Simulation summary

K2PtCl6-type Rb2WCl6(111), slab thickness = 22.7 Å by PBE => electron work function 3.74 eV
hcp Y (space group P63/mmc), (11-20) surface, 5.4 Å film by PBEsol => electron work function 2.94 eV; vs expt.: Y (hcp, P63/mmc): work function = 3.1 eV (polycrystal)
FeB-type LaSi(001), slab thickness = 8.9 Å by PBE+D3 => electron work function 3.22 eV
TaWSi4(010) (space group Cmmm, No. 65), slab thickness = 4.0 Å by PBEsol => electron work function 4.45 eV
PdAuSn2, thin film exposing the (10-10) face, approximately 15 Å thick, with Bi on the outermost Sn sites by PBEsol => electron work function 4.23 eV
Ga(0001) (space group R-3m, No. 166), slab thickness = 6.1 Å by PBEsol (remark: doubtful) => electron work function 4.12 eV; vs expt.: Ga (Cmce): work function = 4.12 eV (photoelectric)
VSi2, thin film exposing the (001) face, approximately 10 Å thick, with Hf on the outermost V sites by RPBE => electron work function 2.61 eV
Pd, thin film exposing the (311) face, film thickness ~10 Å by PBEsol => electron work function 5.05 eV
Ti4CN (space group I-4m2), (100) surface, 8.3 Å film by PBE => electron work function 2.97 eV
MnSe(10-10) (space group P63/mmc, No. 194), slab thickness = 13.1 Å by PBE (remark: not the ground state) => electron work function 4.79 eV
CoNi2Al3(100) (space group Cmmm, No. 65), slab thickness = 8.1 Å by PBEsol => electron work function 4.86 eV
MoCo2B4, thin film exposing the (001) face, approximately 12 Å thick, with Ru on the outermost Co sites by WC => electron work function 5.12 eV
LaAu(010) (space group Cmcm, No. 63), slab thickness = 5.7 Å by PBE => electron work function 1.75 eV
δ-TiH2(111) (space group Fm-3m, No. 225), slab thickness = 5.1 Å by PW91 => electron work function 4.20 eV
Sr2CuO4(001) (space group I4/mmm, No. 139), slab thickness = 18.1 Å by PBE => electron work function 3.65 eV
Mn(110) (space group Fm-3m, No. 225), slab thickness = 12.4 Å by PBEsol (remark: doubtful) => electron work function 4.43 eV; vs expt.: Mn (bcc): work function = 4.1 eV
VNbS4 (space group Cmmm), (100) surface, 16.4 Å film by PBEsol => electron work function 5.29 eV
TaNb2C3(001) (space group Immm, No. 71), slab thickness = 14.3 Å by PBEsol => electron work function 3.76 eV
TiAl (space group C2/m), (010) surface, 4.4 Å film by PBEsol => electron work function 3.62 eV
FeI2, Ga-for-Fe substitution (Ga_Fe) in a sheet, biaxial strain ε_∥ = +0.5%, Ga doping level 8.33% by PBE (remark: not the ground state) => electron work function 4.92 eV
TiPdSi2(010) (space group P21/m, No. 11), slab thickness = 5.3 Å by PW91 => electron work function 4.36 eV
Ni2GaSb(100) (space group Pmn21, No. 31), slab thickness = 7.3 Å by PBEsol => electron work function 4.58 eV
NbSe2 (space group P63/mmc, No. 194), isolated sheet, N = 3 layers by LDA => electron work function 5.84 eV; vs expt.: NbSe2 (P63/mmc): work function = 5.9 eV
CuAl3(11-20) (space group R-3m, No. 166), slab thickness = 5.7 Å by PBEsol => electron work function 4.03 eV